Calculated properties

Calculations on Ag3CsO2 (space group P-3m1) (+1.6% biaxial strain in the (0001) plane) with GGA-PBEsol yield a V/N of 25.1 A^3/atom.
Calculations on Ge5Si7 (space group P3m1) (-1% uniaxial strain along [1-100]) with Tersoff (force field) yield a V/N of 20.9 A^3/atom.
With optB86b-vdW, we obtain for VZrC2 (space group R-3m) a V/N of 10.8 A^3/atom.
Calculations on AlIn2AsSb2 (space group Imm2) (-1.5% biaxial strain in the (001) plane) with DFT-LDA yield a V/N of 29.2 A^3/atom.
Calculations on cubic NbSrO3 with CHGNet 0.3.0 (machine-learned potential) yield a V/N of 13.7 A^3/atom. Measurements on NbSrO3 (Pnma) find a volume of 13.07 Å³/atom (diffraction).
With DFT-LDA, we obtain for ordered Ga0.5Al0.5P (space group P-4m2) a V/N of 20.0 A^3/atom.
With MACE-MPA-0 (machine-learned potential), we obtain for Sn3Pd7Ag2 (space group P3m1) a V/N of 17.1 A^3/atom.
With r²SCAN, we obtain for defect chalcopyrite Ga2ZnS4 (-2% biaxial strain in the (001) plane) a V/N of 20.5 A^3/atom.
Calculations on WSnO5 (space group I4mm) (at 4 GPa) with GGA-PBEsol yield a V/N of 17.9 A^3/atom.
With GFN1-xTB (tight binding), we obtain for ZnIn6SiN8 (space group Pm) a V/N of 16.4 A^3/atom.
With DFT-LDA, we obtain for TaSi (space group Cmmm) a V/N of 15.2 A^3/atom.
With GGA-PBEsol, we obtain for AlIn2SbAs2 (space group P3m1) (-1.6% biaxial strain in the (0001) plane) a V/N of 27.8 A^3/atom.
With DFT-LDA, we obtain for In4AuSb5 (space group Cm) a V/N of 32.8 A^3/atom.
With PET-OMat-S (machine-learned potential), we obtain for NiPdTi2Si4 (space group Pm) (at 4.5 GPa) a V/N of 13.9 A^3/atom.
With PET-OMAD-S (machine-learned potential), we obtain for InAgSe2 (space group P4/nmm) (+3% biaxial strain in the (001) plane) a V/N of 22.7 A^3/atom. As measured, unstrained InAgSe2 (I-42d) has a volume of 27.27 Å³/atom (diffraction).
With GGA-PBEsol, we obtain for SnHg2 (space group Fm-3m) a V/N of 27.3 A^3/atom.
With GGA-PBEsol, we obtain for Cu2TaZr (space group P4mm) a V/N of 15.7 A^3/atom.
With r²SCAN, we obtain for AuO2 (space group P42/mnm) a V/N of 11.9 A^3/atom.
With GGA-PBEsol, we obtain for ZnAg (space group R-3m) a V/N of 15.4 A^3/atom. Experimentally, ZnAg (Pm-3m) has a volume of 15.72 Å³/atom (diffraction).
Calculations on Pb2CGe (space group Pmn21) with PET-OMAD-S (machine-learned potential) yield a V/N of 24.1 A^3/atom.
Calculations on orthorhombic PtSi (-2.4% biaxial strain in the (001) plane) with SevenNet-l3i5 (machine-learned potential) yield a V/N of 15.1 A^3/atom. Experimentally, unstrained PtSi (Pnma) has a volume of 14.95 Å³/atom (diffraction).
With GGA-PBE, we obtain for Sc2PBr (space group P4/mmm) a V/N of 18.9 A^3/atom.
Calculations on S (space group P3121) with PBE+D4 yield a V/N of 22.9 A^3/atom. When S (Fddd) is measured, the volume is 25.32 Å³/atom (diffraction).
With PET-OMAD-S (machine-learned potential), we obtain for Ti2LaKO6 (space group Pmm2) (-1.2% uniaxial strain along [001]) a V/N of 11.9 A^3/atom.
With PBE+D3, we obtain for ZnTe (space group P6222) a V/N of 26.1 A^3/atom. As measured, ZnTe (F-43m) has a volume of 28.08 Å³/atom (diffraction).
Calculations on NbHfSr2O6 (space group P4/mmm) (+2.25% uniaxial strain along [001]) with PET-OMat-S (machine-learned potential) yield a V/N of 14.1 A^3/atom.
Calculations on ordered Ga0.5Al0.5N (space group P3m1) (-0.8% biaxial strain in the (11-20) plane) with CHGNet 0.3.0 (machine-learned potential) yield a V/N of 11.1 A^3/atom.
With GGA-PBE, we obtain for TiZr2Al (space group R-3m) a V/N of 19.9 A^3/atom.
Calculations on V3Ag2Y2O10 (space group I4/mmm) with PBE+U yield a V/N of 12.7 A^3/atom.
With GGA-PBE, we obtain for ordered Sn1.5Ge0.5SiN4 (space group Pm) (+1.5% uniaxial strain along [010]) a V/N of 14.0 A^3/atom.
Calculations on Ni5PdFeMn (space group P4/mmm) with AM05 yield a V/N of 11.3 A^3/atom.
With PET-OMat-S (machine-learned potential), we obtain for Li2O (space group Pn-3m) a V/N of 12.2 A^3/atom. Experimentally, Li2O (Fm-3m) has a volume of 8.22 Å³/atom (diffraction).